Calculated properties

compound	symmetry	system	theory	remark	result	experiment
WC-type MoP	-	+2.4% shear deformation between [11-20] and [0001]	r²SCAN	-	lowest zone-centre optic mode frequency (negative when imaginary) 381.8 cm-1	-
Bi4S4I3Cl	Cm	-	r²SCAN+D3(BJ)	-	average of the 3 shortest interatomic distances from the S site 2.736 angstrom	-
InO (indium oxide)	No. 139	4 GPa	M06-HF	-	calculated lowest direct bandgap 8.199 eV	-
NbRuIrCo	Pmmm	at 4.5 GPa	r²SCAN	-	D(E) averaged from about 0.2 eV below to about 0.2 eV above EF 0.761 states/eV per atom; average Fermi velocity 4.350 10⁵ m/s	-
CsRbAgSb (cesium rubidium silver antimonide)	No. 11	-	B3LYP	-	calculated lowest direct bandgap 2.143 eV	-
Sc2InBN4	Pm	-	HSE06	-	lowest zone-centre optic mode frequency (negative when imaginary) -562.6 cm-1	-
Al4NAs2P	No. 156	-	GGA-PBEsol	-	modulus of rigidity (Hill average) 32.16 GPa; isotropic Young's modulus in the Voigt–Reuss–Hill (VRH) scheme 85.98 GPa; elastic constant C11 122.3 GPa; elastic constant C12 76.28 GPa; elastic constant C13 54.24 GPa; elastic constant C33 179.3 GPa	-
TiNb2C2 (titanium niobium carbide)	No. 71	-	MACE-MPA-0 (machine-learned potential)	-	lowest zone-centre optic mode frequency (negative when imaginary) 181.2 cm-1	-
SrB2ZrS3O3	No. 1	-	HSE06	without LO-TO splitting	highest-frequency Γ mode without LO–TO splitting 1257 cm-1	-
In2Ga2As3Sb	P3m1	-0.8% uniaxial strain along [1-100]	r²SCAN	-	strain energy 0.346 meV per atom; uniaxial stress σ (positive in tension) -0.585 GPa	-
CsAg2RhF6 (cesium silver rhodium fluoride)	No. 148	+1.6% [11-20] uniaxial strain, lateral dimensions fixed	HSE12s+SOC	-	calculated lowest direct bandgap 4.550 eV	-
Sc2InYN4 (scandium indium yttrium nitride)	No. 160	-	GGA-PBEsol	-	calculated energy gap 0.69 eV	-
wurtzite MgTe	-	-	r²SCAN	-	cell volume per atom 33.8 Å³ per atom	volume = 32.42 Å³/atom (diffraction)
Rb2WO2F4	C2/m	-	r²SCAN	-	crystal density 5.112 g/cm³; mean nearest-neighbour distance 2.121 angstrom; lattice parameter a 10.60 angstrom; b lattice parameter 5.890 angstrom; c 4.817 angstrom; angle β between the conventional lattice vectors a and c 91.42 deg	-
black P	Cmce	-1.5% uniaxial strain along [100]	SCAN+rVV10	-	strain energy 2.790 meV per atom; uniaxial stress σ (positive in tension) -3.022 GPa	-
Cs3SeO4H	No. 215	constrained to the Cs3SO4H lattice	HSE06	-	calculated lowest direct bandgap 3.927 eV	-
Ti-Nb-Rh compound TiNb2Rh3	No. 123	-	r²SCAN	-	lowest zone-centre optic mode frequency (negative when imaginary) 82.07 cm-1	-
La-Ag-Au compound LaAgAu2	No. 139	-	GGA-PBEsol	-	formation energy -0.53 eV atom⁻¹	-
Ta2CAs	No. 160	-	rVV10	-	formation energy -0.43 eV atom⁻¹	-
Mn2GaC (manganese gallium carbide)	No. 12	-	HSE06	-	D(E) averaged from about 0.2 eV below to about 0.2 eV above EF 0.386 states/eV per atom; spin polarization P close to the Fermi level 26.39 %; maximum atom-resolved spin moment 3.311 μ_B	Mn2GaC (P63/mmc): ordered moment = 1.51 μB (film, 150 nm, for Mn, 300 K, neutron diffraction)
AlGa3CO4	No. 9	-	r²SCAN+D4	-	hole conductivity effective mass (directional harmonic mean) 1.089 mₑ	-
Ta8Hg	I4/mmm	-	PET-OMat-S (machine-learned potential)	-	B0 179 GPa	-
TaS2H	No. 160	-	r²SCAN+D3(BJ)	-	electron effective mass m* 0.66 mₑ	-
B7N2P4As	No. 160	-	OFR2	-	hole conductivity effective mass (directional harmonic mean) 0.333 mₑ	-
AuAsTe4	C2/m	-0.75% uniaxial strain along [100]	GGA-PBEsol	-	lowest zone-centre optic mode frequency (negative when imaginary) 47.29 cm-1	-
Ti-Ta-Ru-Al compound TiTaRu4Al2	No. 123	-	AM05	-	formation energy -0.73 eV atom⁻¹	-
MgCdHg3Te5	R3m	-	GGA-PBEsol	without LO-TO splitting	highest-frequency Γ mode without LO–TO splitting 252 cm-1	-
RbCaCO3F	P-6m2	-	SevenNet-0+D3(BJ) (machine-learned potential)	-	lowest zone-centre optic mode frequency (negative when imaginary) -33.26 cm-1	-
W-Rh-Al compound WRh2Al	No. 123	-	r²SCAN+rVV10+SOC	-	cell volume per atom 13.8 Å³ per atom	-
Ta4N2PAs	No. 187	-	MACE-MPA-0 (machine-learned potential)	-	elastic constant C44 142.6 GPa; isotropic Poisson ratio (VRH) 0.344; longitudinal wave speed cL in a polycrystal 5.412 km s⁻¹; speed of sound (shear waves, polycrystal) 2.638 km s⁻¹; θD from elastic constants 371.6 K	-
Be2Zn2Te3Se	No. 6	-	HSE06	doubtful: it includes the strain energy of another functional's geometry	energy relative to the composition-weighted average of BeZnTe2 and BeZnSe2 in their Pmc21 forms 31.45 meV per atom	-
RbCsCd2As2 (rubidium cesium cadmium arsenide)	No. 164	-	SevenNet-l3i5 (machine-learned potential)	-	cell volume per atom 35.8 Å³ per atom	-